Computed values

Crystal	Space group	Case	measured	Method	Remark	Highest optical phonon frequency at Γ [cm⁻¹]
Rb3SbSe4	I-43m	-	-	BEEF-vdW	without LO-TO splitting	224
Y2Ag3	I4/mmm	-	-	GAM	without LO-TO splitting	144
Ta2CO	P3m1	-	-	PBEsol	without LO-TO splitting	713
Lu6AlGaN2	Fm-3m	-	-	HSE06	without LO-TO splitting	461
ScTiP2	R-3m	at 10 GPa	-	HSE06	without LO-TO splitting	425
TiVGe	P4/nmm	-	-	SevenNet-0 (machine-learned potential)	without LO-TO splitting	258
CaZrP2	R-3m	-	-	r²SCAN	without LO-TO splitting	331
Hf2Mo	I4/mmm	-	-	r²SCAN	without LO-TO splitting	156
CsCl-type cobalt monosilicide	-	under +4.5% shear between [001] and [110]	unstrained CoSi (B20 cubic, P213): highest zone-centre phonon 423.4 cm⁻¹ (single crystal, 40 K, inelastic neutron scattering)	PET-OMat-S (machine-learned potential)	without LO-TO splitting	314
Pt3Ag2Cu	P-3m1	ε_[11-20] = -2%, uniaxial	-	r²SCAN	without LO-TO splitting	236
YIrH6	R-3m	-	-	PBEsol	without LO-TO splitting	2137
molybdenum dioxide	R3m	-	MoO2 (monoclinic, P21/c): highest zone-centre phonon 740 cm⁻¹ (film, Raman spectroscopy)	optB88-vdW	without LO-TO splitting	702
HfNbGe2	Imm2	-	-	PBEsol	without LO-TO splitting	275
MgTaN2	R-3m	-	-	r²SCAN	without LO-TO splitting	700
Ti2SiC	R3m	-	-	HSE12s	without LO-TO splitting	668
Au2CdSnS3Se	Cm	at the lattice parameters of Ag2CdSnS3Se	-	r²SCAN	without LO-TO splitting	356
MgLa2ZrO6	R-3	-	-	PBEsol	without LO-TO splitting	695
Hg4Zn3Se2Te5	R3m	-	-	BEEF-vdW	without LO-TO splitting	199
GeSn9	R3m	(0001) biaxial strain, ε = +3%	-	SevenNet-l3i5 (machine-learned potential)	without LO-TO splitting	189
BiNbO4	Pbcn	-	BiNbO4 (Pnna): highest zone-centre phonon 894 cm⁻¹ (powder, Raman scattering at room temperature)	r2SCAN+D3(BJ)	without LO-TO splitting	770
Sn4S7Se	R3m	P = 3 GPa	-	PBEsol	without LO-TO splitting	324
Hf3Ti2SSe9	P3m1	-	-	r2SCAN+rVV10	without LO-TO splitting	316
Sr2AsI	R-3m	-	-	PET-OMAD-S (machine-learned potential)	without LO-TO splitting	150
Hf4S5Te3	Pm	ε_[100] = +1.6%, uniaxial	-	r2SCAN+D3(BJ)	without LO-TO splitting	315
InAl4P3As2	Imm2	-2.4% biaxial strain in the (001) plane	-	PBEsol	without LO-TO splitting	454
Ti2Sn	P63/mmc	+3% biaxial strain in the (0001) plane	-	HSE06	without LO-TO splitting	302
LiZnAsO4	I-4	on the lattice of LiZnPO4	-	PBEsol	without LO-TO splitting	811
CuCdGaTe3	Cm	-	-	PBEsol	without LO-TO splitting	212
Au2HgPbTe4	I-42m	-	-	vdW-DF	without LO-TO splitting	138
In4AlN5	R3m	-	-	PBEsol	without LO-TO splitting	736
KNaTl2O2	Cm	-	-	r²SCAN	without LO-TO splitting	363
YPd	Cmcm	-	-	PBEsol	without LO-TO splitting	172